## KSbO2 (C2/c)
BEEF-vdW results
volume: 20.3 Å³ per atom

## ordered Cr4Al0.5In0.5 (P-1)
DFT (r2SCAN) results
remark: not the ground state; doubtful
volume: 12.4 Å³ per atom

## MnCo2Al3 (P4/mmm)
hybrid DFT (HSE06) results
remark: doubtful
volume: 12.4 Å³ per atom

## silicon carbide (SiC) (P-6m2)
DFT (LDA) results
volume: 13.1 Å³ per atom
experiment: SiC (R3m): volume = 10.33 Å³/atom (diffraction)

## MgHg2Zn3Te6 (P3m1)
PET-OMAD-S+D3(BJ) (machine-learned potential) results
volume: 29.9 Å³ per atom

## HgHfI6 (R-3)
DFT (r2SCAN) results
volume: 38.7 Å³ per atom

## Ga4AsBi3 (I-42m)
hybrid DFT (HSE06) results
volume: 29.5 Å³ per atom

## ordered Cs0.5K0.5CdP (C2/m)
HISS results
volume: 30.2 Å³ per atom

## SnPbAuCl7 (P1)
DFT (r2SCAN) results
volume: 28.5 Å³ per atom

## LuBi2O4Cl (P4/mmm)
r2SCAN+D3(BJ)-ATM results
volume: 16.2 Å³ per atom
experiment: volume = 16.18 Å³/atom (diffraction)

## D022 VNi3 (I4/mmm), -1.5% biaxial strain in the (001) plane
MEAM (force field) results
volume: 11.8 Å³ per atom
experiment: unstrained VNi3 (I4/mmm): volume = 11.14 Å³/atom (diffraction)

## Zr3N (R-3c)
DFT (PBEsol) results
volume: 17.7 Å³ per atom

## delafossite PtCoO2
GAM results
volume: 11.0 Å³ per atom

## Ta3W2Mo (P4/mmm)
DFT (PBEsol) results
volume: 16.4 Å³ per atom

## indium oxide (In2O3) (Pbcn)
r2SCAN+D3(BJ)+SOC results
volume: 12.2 Å³ per atom
experiment: In2O3 (R-3c): volume = 12.61 Å³/atom (diffraction)

## Ru2Al3 (I4/mmm), (110) biaxial strain, ε = -3%
revTPSS results
volume: 12.9 Å³ per atom